First-principles data

DFT-PBEsol gives cubic Ga1 Mo4 Se4 Te4 (space group #216) (ε_biax = +0.75% in the (001) plane) a calculated VBM–CBM gap of 0.00 eV. DFT-PBEsol predicts that V4W3 (space group R-3m) has an electronic DOS in a window of about ±0.2 eV centered on the Fermi energy of 0.981 states/eV per atom. HSE06+D3(BJ) predicts that monoclinic C2 N2 O6 S2 (space group #15) (under 6 GPa pressure) has a V/N of 10.5 Å³ per atom. DFT-r2SCAN predicts that cubic scandium rhodium boride (ScRh3B) (space group #221) has a V/N of 13.7 Å³ per atom. In the lab, it shows a volume of 13.56 Å³/atom (diffraction). DFT-PBEsol gives Zr4PbSiN2 (space group P2/m) (on the lattice of Ti4PbSiN2) an electronic DOS in a window of about ±0.2 eV centered on the Fermi energy of 0.353 states/eV per atom, a VRH shear modulus G of 69.71 GPa, a modulus of elasticity (Hill average) of 195.2 GPa, a Poisson's ratio (Voigt–Reuss–Hill average) of 0.400, an isotropic aggregate VP of 6.594 km s⁻¹ and a transverse wave speed cT in a polycrystalline solid of 2.693 km s⁻¹. DFT-HSE06 predicts that C40 TaSi2 (space group #181) has an electronic DOS in a window of about ±0.2 eV centered on the Fermi energy of 0.252 states/eV per atom. r2SCAN+D3(BJ) gives rhombohedral As4 C5 (space group #161) (remark: doubtful: the cell is unstable against strain in DFT) a bulk elastic modulus of 7 GPa. DFT-PBEsol gives cubic rubidium scandium ruthenium oxide (Rb2ScRuO6) (space group #225) (remark: without LO-TO splitting) an ω_max(Γ) of 761 cm-1. MACE-MPA-0 (machine-learned potential) predicts that tetragonal MgCo2In intermetallic (space group #123) has a formation energy per atom of 0.11 eV per atom. DFT-PBEsol gives Ag2FeGeSe4 (space group Pmn21) (remark: not the ground state) a magnetization M of 0.49 Bohr magnetons per atom. mBEEF gives cubic barium vanadium sulfide (BaVS3) (space group #221) (under 2 GPa pressure) an electronic DOS in a window of about ±0.2 eV centered on the Fermi energy of 0.743 states/eV per atom and a degree of spin polarisation around EF of 92.45 %. vdW-DF-cx gives Au8AgSn2 (space group C2/m) (-1.5% uniaxial strain along [100], other dimensions held) an electronic DOS in a window of about ±0.4 eV centered on the Fermi energy of 0.286 states/eV per atom. DFT-HSE06 gives orthorhombic Zr2CrMnCo2 intermetallic (space group #63) (remark: doubtful: the cell isn't fully relaxed) a V/N of 16.7 Å³ per atom. rev-vdW-DF2 predicts that CdI2-type HfS2 has a formation energy per atom of -1.73 eV per atom. MACE-MPA-0 (machine-learned potential) gives monoclinic Co2FeNi6 intermetallic (space group #12) a VRH shear modulus G of 102.0 GPa, a modulus of elasticity (Hill average) of 262.6 GPa, a Poisson's ratio (Voigt–Reuss–Hill average) of 0.288, an isotropic aggregate VP of 6.245 km s⁻¹, a transverse wave speed cT in a polycrystalline solid of 3.409 km s⁻¹ and a Debye characteristic temperature from elastic data of 508.1 K. DFT-r2SCAN gives orthorhombic chromium aluminum boride (Cr3AlB4) (space group #47) an electronic DOS in a window of about ±0.2 eV centered on the Fermi energy of 0.409 states/eV per atom. GFN1-xTB (tight binding) predicts that trigonal C1 Ge6 Si5 (space group #156) (uniaxial strain ∥ [0001]: +0.75%) has a V/N of 21.6 Å³ per atom. r2SCAN+D3(BJ) gives trigonal Se7 Te1 V1 W3 (space group #156) a mass per unit volume of 8.434 g cm⁻³, a mean nearest-neighbour distance of 2.533 Å, a unit cell dimension a of 3.331 Å, a unit cell dimension c of 26.29 Å and an average distance from the V site to its 6 nearest neighbors of 2.563 Å. DFT-r2SCAN predicts that tetragonal Ca3 Ge1 Se4 (space group #123) has an electron effective mass of 0.17 m_0. DFT-r2SCAN predicts that monoclinic ordered Sn1.5Si1.5N4 (space group #6) has a calculated min. direct gap of 1.962 eV. vdW-DF-cx gives orthorhombic gallium aluminum nitride (Ga2AlN3) (space group #22) a calculated VBM–CBM gap of 2.57 eV. In the lab, Ga2AlN3 (alloy, P63mc) shows a band gap of 4.09 eV (film, photoluminescence peak). r2SCAN+D3(BJ) predicts that triclinic C14H16Cl2N2O6 (space group #2) (ε_biax = +2.4% in the (100) plane) has a longest center-to-vertex distance in the C coordination polyhedron of 1.515 Å. DFT-PBEsol gives tetragonal francium nickel hydride (Fr2NiH4) (space group #139) (in the Fr2PtH4 lattice) a calculated min. direct gap of 1.089 eV. DFT-PBEsol predicts that rhombohedral lead magnesium selenide (PbMgSe2) (space group #166) (P-1 ordering, 50% unlike pairs) has a V/N of 24.3 Å³ per atom.